compound	space group	case	functional	remark	result	experiment
Zn2Ge3O8	C2/m	-	r²SCAN	-	lattice constant a 9.795 Å; lattice constant b 5.693 Å; lattice constant c 4.926 Å; density 5.880 g/cm³; mean distance to the nearest neighbour 1.888 Å; β of the conventional cell 101.5 °	Zn2Ge3O8 (ordered spinel, P4332): density = 5.72 g/cm³ (X-ray density)
V2HfWS8	Pmm2	on the lattice of V2TiWS8	HISS	-	net moment 0.17 μB/atom	-
hexagonal SnFe3Ge2	P6/mmm	uniaxial strain ε = -1.5% along [11-20]	HISS	without LO-TO splitting	top optical phonon 318 cm-1	-
LiRhF6	R-3	-	PBEsol	without LO-TO splitting	top optical phonon 633 cm-1	-
orthorhombic indium orthotantalate (InTaO4)	Cmmm	+4.5% (001) biaxial strain	revTPSS	-	volume 13.4 Å³/atom	unstrained InTaO4 (P2/c): volume = 11.98 Å³/atom (diffraction)
orthorhombic Ag3Al	Pmm2	-	MS-B86bl	doubtful	mean Fermi velocity 8.836 10⁵ m/s	-
cubic ZrPtRuZn	F-43m	-	r²SCAN	-	density 11.94 g/cm³; mean distance to the nearest neighbour 2.735 Å; lattice constant a 6.316 Å; mean distance from the Ru site to its 8 nearest neighbours 2.735 Å	-
orthorhombic Cd2AlNO2	Cmc21	-	PBEsol	-	energy of formation -1.25 eV/atom	-